Computed values

With GGA-PBEsol, we obtain for InAlN₂ (Pmn2₁, no. 31) (lattice parameters set to GaAlN₂ values) (remark: without LO-TO splitting) an ω_max(Γ) of 899 cm⁻¹.

With PET-OMAD-S (machine-learned potential), we obtain for 4H-Ge (P63/mmc) (-4.5% biaxial strain in the (0001) plane) (remark: without LO-TO splitting) an ω_max(Γ) of 306 cm⁻¹. When unstrained Ge (diamond, Fd-3m) is measured, the highest zone-centre phonon is 300.7 cm⁻¹ (single crystal, 298 K, Raman scattering).

Calculations on chalcopyrite MgSnAs₂ (I4̄2d, no. 122) with GGA-PBE (remark: without LO-TO splitting) yield an ω_max(Γ) of 276 cm⁻¹.

With PET-OMAD-S (machine-learned potential), we obtain for Al₅Sb₄Bi (I4̄m2, no. 119) (remark: without LO-TO splitting) an ω_max(Γ) of 337 cm⁻¹.

With MACE-MPA-0 (machine-learned potential), we obtain for La2ScNbO7 (Ama2) (remark: without LO-TO splitting) an ω_max(Γ) of 826 cm⁻¹.

Calculations on Pt₃Ag₂Cu₇ (P4̄m2, no. 115) with EAM (force field) (remark: without LO-TO splitting) yield an ω_max(Γ) of 247 cm⁻¹.

Calculations on fluorite-type NbH2 (Fm-3m) with GGA-PBE (remark: without LO-TO splitting) yield an ω_max(Γ) of 1275 cm⁻¹.

Calculations on CdSnNAs (R3m) with PET-OMAD-S (machine-learned potential) (remark: without LO-TO splitting) yield an ω_max(Γ) of 405 cm⁻¹.

With PET-MAD-S 1.6 (machine-learned potential), we obtain for Al₂PAs (R3m, no. 160) (under biaxial strain of +1.2% in the (0001) plane) (remark: without LO-TO splitting) an ω_max(Γ) of 409 cm⁻¹.

With GGA-PBEsol, we obtain for 2H-GaAs (remark: without LO-TO splitting) an ω_max(Γ) of 268 cm⁻¹. In the lab, GaAs (P63mc) shows a highest zone-centre phonon of 267 cm⁻¹ (nanostructure, Raman scattering at room temperature).

Calculations on CdZnSeTe (R3m, no. 160) with Stillinger-Weber (force field) (remark: without LO-TO splitting) yield an ω_max(Γ) of 297 cm⁻¹.

Calculations on a nanosheet of GeS (+0.5% in-plane biaxial strain) with GGA-PBE (remark: without LO-TO splitting) yield an ω_max(Γ) of 336 cm⁻¹.

Calculations on TiNb₂N₃ (Immm, no. 71) with MACE-MPA-0 (machine-learned potential) (remark: without LO-TO splitting) yield an ω_max(Γ) of 505 cm⁻¹.

Calculations on AlB2-type ThAl₂ with GGA-PBEsol (remark: without LO-TO splitting) yield an ω_max(Γ) of 396 cm⁻¹.

Calculations on CuAlTe₂ (P3m1, no. 156) (under biaxial strain of -3% in the (0001) plane) with AM05 (remark: without LO-TO splitting) yield an ω_max(Γ) of 354 cm⁻¹.

Calculations on Ta2NbCN2 (P3m1) with SevenNet-l3i5 (machine-learned potential) (remark: without LO-TO splitting) yield an ω_max(Γ) of 656 cm⁻¹.

Calculations on Al₄SbPAs₂ (Pm, no. 6) (+1.5% uniaxial deformation along [001], cell otherwise fixed) with GGA-PBEsol (remark: without LO-TO splitting) yield an ω_max(Γ) of 392 cm⁻¹.

Calculations on Sn4C3Ge (Amm2) with PET-MAD-S 1.6 (machine-learned potential) (remark: without LO-TO splitting) yield an ω_max(Γ) of 574 cm⁻¹.

Calculations on HfWN₂ (P6̄m2, no. 187) with MACE-MPA-0 (machine-learned potential) (remark: without LO-TO splitting) yield an ω_max(Γ) of 397 cm⁻¹.

Calculations on Zn₃SSe₂ (I4̄m2, no. 119) with PET-OMat-S (machine-learned potential) (remark: without LO-TO splitting) yield an ω_max(Γ) of 281 cm⁻¹.

With RPBE, we obtain for GaScO₃ (R3m, no. 160) (remark: without LO-TO splitting) an ω_max(Γ) of 658 cm⁻¹.

With DFT-LDA, we obtain for In₂AlPSb₂ (I4̄m2, no. 119) (remark: without LO-TO splitting) an ω_max(Γ) of 333 cm⁻¹.

With PET-OMat-S (machine-learned potential), we obtain for TaAl (P4/mmm, no. 123) (+2% [001] uniaxial strain) (remark: without LO-TO splitting) an ω_max(Γ) of 277 cm⁻¹.

With GGA-PBEsol, we obtain for a sheet of ZnSnCl6 (remark: without LO-TO splitting) an ω_max(Γ) of 324 cm⁻¹.